With r2SCAN+D3(BJ), we obtain for In3GaTe2Se2 [R3m] (-2.4% biaxial strain in the (0001) plane) a calculated E<sub>g</sub> (direct) of 0.462 eV.
Calculations on KrF<sub>3</sub> [P2<sub>1</sub>/c] (at 0.5 GPa) with HSE06+D3(BJ) yield a calculated E<sub>g</sub> (direct) of 4.938 eV.
Measurements on unstrained SiC (cubic, F-43m) find a smallest direct gap of 6.0 eV (300 K). With CAM-B3LYP, we obtain for 8H-silicon carbide (+5.4% shear strain between [11-20] and [1-100]) a calculated E<sub>g</sub> (direct) of 6.968 eV and a median photon energy of the optical transitions of 12.04 eV.
Calculations on tetragonal barium tungstate (+2.25% shear strain between [001] and [110]) with r2SCANh yield a calculated E<sub>g</sub> (direct) of 6.134 eV.
Calculations on La2WO6 [Pmn21] (-0.75% biaxial strain in the (001) plane) with rev-vdW-DF2 yield a calculated E<sub>g</sub> (direct) of 2.843 eV.
With DFT (LDA), we obtain for HgClI [P2<sub>1</sub>/m] a calculated E<sub>g</sub> (direct) of 1.776 eV.
With DD-RSH-CAM, we obtain for C8H10N2O6 [P1] (at 3 GPa) a calculated E<sub>g</sub> (direct) of 6.279 eV.
Calculations on Ga3Al2AsNP3 [C2221] with hybrid DFT (HSE06) yield a calculated E<sub>g</sub> (direct) of 1.923 eV.
Calculations on Al<sub>3</sub>GaP<sub>4</sub>S<sub>12</sub>Se<sub>4</sub> [P1] with DFT (PBEsol) yield a calculated E<sub>g</sub> (direct) of 1.915 eV.
With hybrid DFT (HSE06), we obtain for Ga<sub>2</sub>Al<sub>5</sub>P<sub>7</sub> [R3m] (+2% uniaxial strain along [11-20]) a calculated E<sub>g</sub> (direct) of 2.811 eV, a strain energy of 3.325 meV per atom and a uniaxial normal stress (compression negative) of 2.745 GPa.
With evGW@r2SCAN, we obtain for LiAs3O8 [C2/m] (+3% biaxial strain in the (001) plane, other dimensions held) a calculated E<sub>g</sub> (direct) of 4.415 eV.
Calculations on AuGa<sub>2</sub>PSe<sub>2</sub> [I-4m2] with HSEsol yield a calculated E<sub>g</sub> (direct) of 0.502 eV and a median photon energy of the optical transitions of 4.638 eV.
With DD-RSH-CAM, we obtain for CdTiSO<sub>6</sub> [P-31c] a calculated E<sub>g</sub> (direct) of 5.536 eV.
Measurements on unstrained SiO2 (P42/mnm) find an optical gap of 8.75 eV (single crystal, 290 K, optical absorption threshold). With DFT (PBEsol), we obtain for silica (SiO<sub>2</sub>) [P6<sub>2</sub>22] (-1.2% uniaxial strain along [0001]) a calculated E<sub>g</sub> (direct) of 5.788 eV.
Calculations on LaMn<sub>2</sub>SiN [Cmcm] (+1.5% uniaxial strain along [100], other dimensions held) with hybrid DFT (HSE06) (remark: doubtful: the k-points may have missed a band edge, or a crossing of bands) yield a calculated E<sub>g</sub> (direct) of 0.217 eV.
With HSEsol, we obtain for Sn<sub>2</sub>PtSe<sub>6</sub> [C2/m] (+2% biaxial strain in the (001) plane) a calculated E<sub>g</sub> (direct) of 1.386 eV.